Simulation summary

Within MACE-MPA-0 (machine-learned potential), Co$_6$NbTa in No. 123 (+1.6% [001] uniaxial strain) is found to have a strain energy per atom of 2.153 meV/atom and a uniaxial stress (tension positive) of 3.553 GPa.

An ultrathin sheet of IO$_3$ was studied in PBE, where its EA equals 6.2 eV.

Within r2SCAN, LiCaCrF6 in P-31c is found to have a largest on-site spin moment of 2.870 Bohr magnetons.

Within PBE, O$_6$ScSr$_2$Ta in No. 25 is found to have a ρ of 6.035 g cm⁻³, an average nearest-neighbor distance of 2.134 Å, a lattice parameter along the a axis of 4.069 Å, a b lattice parameter of 8.229 Å, a lattice parameter c of 4.085 Å and a mean Sr-site bond distance (CN = 6) of 2.760 Å.

Cu$_2$PdSn in No. 187 was studied in r2SCAN, where its electronic DOS in a window of about ±0.2 eV centered on the Fermi energy equals 0.437 states/eV per atom and its average electron speed at the Fermi level equals 7.851 10⁵ m/s.

Within PBEsol, CuAu-ordered AlAs$_2$Ga in No. 115 is found to have a calculated bandgap of 0.7 eV.

Within PBE+D3(BJ), CdCl$_2$ in No. 166 (-2% [11$\bar{2}$0] uniaxial strain) (remark: without LO-TO splitting) is found to have a highest Γ-point phonon frequency of 226 cm-1.

O$_4$Pb$_2$Sn in No. 135 was studied in HSE06@PBE, where its calculated lowest direct band-gap energy E$_{dir}$ equals 3.188 eV.

Within TPSS, B$_4$CoFe$_3$ in No. 6 is found to have a total magnetic moment per atom of 0.5 μB/atom.

BiSbSe3 in R3m was studied in r2SCAN+D4, where its calculated bandgap equals 0.4 eV.

ScNbO4 in P-4m2 was studied in RPBE (remark: doubtful), where its m$_e$* equals 0.61 m₀.

Within r2SCAN, CoMn in No. 187 (+1.5% [0001] uniaxial strain) is found to have a lattice parameter along the a axis of 2.433 Å, a lattice parameter c of 3.974 Å, a ρ of 9.282 g cm⁻³, an average nearest-neighbor distance of 2.433 Å, a minimum first-shell distance around Mn of 2.433 Å and a first-shell Mn bond distance (max.) of 2.433 Å.

trigonal Cl$_9$Cs$_3$Sb$_2$ in No. 150 was studied in revPBE+D3(BJ), where its m$_e$* equals 0.93 m₀.

rock salt CNb (cell parameters taken from NbN) was studied in PBE, where its average nearest-neighbor distance equals 2.209 Å and its mean C-site bond distance (CN = 6) equals 2.209 Å.

Within PBE, CdMgSSe in No. 156 is found to have a formation energy per atom of -1.0 eV per atom.

Sb$_2$Se$_5$Sn$_2$ in No. 8 (-2% [100] uniaxial strain) was studied in r2SCAN, where its lattice parameter along the a axis equals 12.95 Å, its b lattice parameter equals 5.870 Å, its lattice parameter c equals 9.263 Å, its ρ equals 5.673 g cm⁻³, its average nearest-neighbor distance equals 2.741 Å and its minimum first-shell distance around Se equals 2.671 Å.

Within r2SCAN, FeNaO$_8$Se$_2$ in No. 12 is found to have a largest on-site spin moment of 4.170 Bohr magnetons.

Within SevenNet-0 (machine-learned potential), Ag$_2$IInN$_2$ in No. 119 (biaxial ε$_∥$ = +1%, (001) plane) is found to have a V/N of 18 A^3/atom.

O$_4$SiSn in No. 46 was studied in HSE06@PBE, where its calculated bandgap equals 4.2 eV.

Within LDA, an ultrathin sheet of SeSn is found to have a VBM depth below vacuum of 4.2 eV.

Within PBE+D3(BJ)+SOC, CsNaSe in F-43m is found to have a lowest zone-center optical phonon frequency (negative if imaginary) of 122.3 cm-1.

In the lab, unstrained SrTiO3 (perovskite, Pm-3m) shows a smallest direct gap of 3.75 eV (ellipsometry). cubic SrTiO3 in Pm-3m (on the lattice of BaTiO3) was studied in AM05, where its calculated lowest direct band-gap energy E$_{dir}$ equals 2.098 eV.

Within PBEsol, a freestanding sheet of TiReS2Se2 is found to have an average nearest-neighbor distance of 2.411 Å, a thickness d from the bottommost to the topmost atom of 3.196 Å, a lattice parameter along the a axis of 3.223 Å, a b lattice parameter of 5.671 Å and a mean Ti-site bond distance (CN = 6) of 2.467 Å.

Within r2SCAN, Au$_3$Pd$_3$Sn$_2$ in No. 25 (biaxial ε$_∥$ = -2.4%, (001) plane) is found to have a calculated bandgap of 0.0 eV.

Within PBEsol, chalcopyrite-type N$_2$NaP (biaxial ε$_∥$ = -1.6%, (001) plane) (remark: doubtful) is found to have a directionally averaged hole effective mass (harmonic mean) of 1.944 m₀.

HfPtSi4 in Amm2 was studied in PBEsol, where its electronic DOS in a window of about ±0.2 eV centered on the Fermi energy equals 0.476 states/eV per atom.

Within MACE-MPA-0 (machine-learned potential), C$_3$Nb$_2$SiTa$_2$ in No. 160 (+1.5% [0001] uniaxial strain) is found to have a V/N of 13 A^3/atom.

Within PBEsol, As$_3$H$_2$NaO$_9$ in No. 2 (biaxial ε$_∥$ = +0.5%, (001) plane) is found to have a first-shell O bond distance (max.) of 1.866 Å and a strain perpendicular to the (001) plane of -0.417 %.

When Mg0.2Zn0.8O (wurtzite, P63mc) is measured, the band gap is 3.58 eV (film, 300 K, UV-Vis transmittance and reflectance). Within PBEsol, MgO$_5$Zn$_4$ in No. 12 (+0.75% [001] uniaxial strain) is found to have a calculated bandgap of 1.3 eV.

Br$_4$Cd$_2$F$_2$Zn in No. 123 was studied in PBEsol+U, where its total energy with respect to the I4/mmm-ordered phase equals -42.41 meV/atom.

Within SevenNet-l3i5 (machine-learned potential), GeSn in No. 25 (-2% [010] uniaxial strain) is found to have a strain energy per atom of 1.604 meV/atom and a uniaxial stress (tension positive) of -0.886 GPa.

As measured, CuGaS2 (chalcopyrite, I-42d) has a bulk modulus of 94 GPa. Within PET-MAD-S 1.6 (machine-learned potential), CuGaS$_2$ in No. 156 is found to have a K$_0$ of 75 GPa.